Calculated properties

According to LDA, ZrW2Mo2C5 [P3m1] has a mean density of states in a window of roughly ±0.2 eV centred on EF of 0.389 states/eV per atom. At the LDA level, MnPt5 [No. 65] shows a mean density of states in a window of roughly ±0.2 eV centred on EF of 1.149 states/eV per atom, an electron spin polarization in an energy window around EF of 24.26 % and a largest local spin magnetic moment μ_spin of 3.557 μB. According to r²SCAN, pyroxene-type BiGaO3 ([001] axis strained uniaxially by +1.2%) has an a of 5.426 Å, a lattice constant b of 5.116 Å, a c-axis lattice parameter of 10.09 Å, a ρ_calc of 7.749 g/cc, an average distance from each atom to its closest neighbor of 1.918 Å and a distance from gallium to the closest atom in its first coordination shell of 1.848 Å. When BiGaO3 (Pcca) is measured, a = 5.416, b = 5.133, c = 9.937 Å (time-of-flight neutron powder diffraction, on the paper's own axes). According to PET-OMat-S (machine-learned potential), MgHfZn6 [No. 123] has a C44 of 52.98 GPa, a Hill-averaged Poisson ratio of 0.264, a longitudinal wave velocity of the polycrystalline aggregate of 4.192 km/s, a vt (polycrystal) of 2.375 km/s and a θD^el of 309.2 K. According to SevenNet-l3i5 (machine-learned potential), ScLuO3 [No. 187] has a C44 of 33.43 GPa, a Hill-averaged Poisson ratio of 0.326, a longitudinal wave velocity of the polycrystalline aggregate of 6.171 km/s, a vt (polycrystal) of 3.134 km/s and a θD^el of 414.4 K. According to SevenNet-0 (machine-learned potential), MgCu4P2 [P42/mnm] (-2.4% biaxial strain in the (001) plane, other dimensions held) has an E(ε) − E(0) of 12.13 meV atom⁻¹ and an average in-plane stress (tensile positive) of -6.513 GPa. At the MACE-MPA-0 (machine-learned potential) level, W2Ta [No. 63] (in the W2Mo lattice) (remark: without LO-TO splitting) shows a highest optical phonon frequency at Γ of 232 cm⁻¹. At the r2SCAN-L level, Pd3CuSn2 [P4/mmm] shows a theoretical band gap of 0.00 eV. At the WC level, MgRh2NiC [No. 123] (-1.6% biaxial strain parallel to (110)) shows a mean density of states in a window of roughly ±0.2 eV centred on EF of 0.275 states/eV per atom, an E(ε) − E(0) of 7.222 meV atom⁻¹ and an average in-plane stress (tensile positive) of -5.866 GPa. At the PET-OMat-S (machine-learned potential) level, Hf3VC4 [I4/mmm] shows a polycrystalline shear modulus in the Voigt-Reuss-Hill approximation of 177.5 GPa, an isotropic Young's modulus in the Voigt–Reuss–Hill (VRH) scheme of 428.2 GPa, a C11 of 509.1 GPa, a C12 of 108.2 GPa, a C13 of 109.5 GPa and a C33 of 513.6 GPa. According to HSE, mercury peroxide (HgO2) [No. 205] has a volume of 13.6 A^3/atom. Experiment gives HgO2 (Pbca) a volume of 14.62 Å³/atom (diffraction). At the HSE06+BSE level, YScSe2O6F2 [No. 6] shows a lowest direct exciton binding energy of 1.424 eV, an excitation energy of the lowest-lying bright excitonic state of 3.854 eV and a BSE refractive index at 589 nm of 1.862. According to GGA-PBEsol, AgCd2AlTe4 [No. 121] (+3% biaxial strain parallel to (001)) has a theoretical min. direct gap of 0.746 eV. According to BEEF-vdW, Mg3Sc4Ru [P4/mmm] has a volume of 21.9 A^3/atom. According to LDA, Nb3Ru [No. 225] has a volume of 15.9 A^3/atom. At the HSE level, RuZnGa2 [No. 123] (remark: doubtful: it includes the strain energy of another functional's geometry) shows a formation energy of -0.13 eV per atom. According to r²SCAN, TaAg2 [No. 63] has a formation energy of 0.45 eV per atom. According to r²SCAN, ordered Sc0.5Al0.5N [No. 115] (+1% biaxial strain parallel to (110)) has a volume of 12.5 A^3/atom. At the LDA level, L12 Mn3Ge [No. 221] ([001] axis strained uniaxially by -1.2%) shows a net spin moment of 1.70 μB/atom. Experiment gives unstrained Mn3Ge (D0_22, I4/mmm) a saturation moment per atom of 0.23 μB (298 K, composition Mn3.4Ge). At the HSE level, Ba2Ga2TaNbO10 [No. 2] (+1.2% biaxial strain parallel to (001)) shows a theoretical min. direct gap of 4.750 eV. At the HSE level, MgZn2As2 [No. 164] shows an average electron effective mass of 0.17 m0. According to AM05, stannite-type Cu2CdGeTe4 (uniaxial ε_[001] = +1.6%, ε⊥ = 0) has an E(ε) − E(0) of 1.367 meV atom⁻¹ and a σ (uniaxial, tension positive) of 1.054 GPa. At the GGA-PBEsol level, ZrWTiN2 [No. 9] shows a K0 of 274 GPa. At the GGA-PBEsol level, NiGeF6 [R-3] shows a polycrystalline shear modulus in the Voigt-Reuss-Hill approximation of 38.25 GPa, an isotropic Young's modulus in the Voigt–Reuss–Hill (VRH) scheme of 86.68 GPa, a largest local spin magnetic moment μ_spin of 1.700 μB, a Hill-averaged Poisson ratio of 0.133, a longitudinal wave velocity of the polycrystalline aggregate of 4.534 km/s and a vt (polycrystal) of 2.950 km/s. According to MACE-MPA-0 (machine-learned potential), ordered Ba0.5Sr0.5Mg2 [No. 216] has a polycrystalline shear modulus in the Voigt-Reuss-Hill approximation of 13.73 GPa, an isotropic Young's modulus in the Voigt–Reuss–Hill (VRH) scheme of 34.08 GPa, a C11 of 40.24 GPa, a C12 of 12.78 GPa, a C44 of 13.73 GPa and a Hill-averaged Poisson ratio of 0.241. At the optB86b-vdW level, Ga3B2P3Sb2 [R3m] (-0.5% biaxial strain in the (0001) plane) shows a theoretical band gap of 0.00 eV. At the AM05 level, diyttrium carbide (Y2C) [No. 63] shows a volume of 22.8 A^3/atom. In the lab, Y2C (R-3m) shows a volume of 22.71 Å³/atom (diffraction). At the GW (G₀W₀@r2SCAN) level, MgLi2TiSe4 [I-4] shows a theoretical band gap of 3.66 eV. According to rVV10, As2SSe2 [No. 166] (+1.5% biaxial strain parallel to (0001)) has a volume of 23.6 A^3/atom. At the rev-vdW-DF2 level, AlB4N4P [No. 160] (shear strain of +3.6% between the [11-20] and [1-100] directions) shows a mean density of states in a window of roughly ±0.2 eV centred on EF of 0.028 states/eV per atom. At the GGA-PBEsol level, ScAg5 [No. 123] shows a volume of 17.5 A^3/atom. At the r²SCAN level, ScGaWO6 [No. 163] shows a lowest zone-centre optic mode frequency (negative when imaginary) of 60.97 cm⁻¹.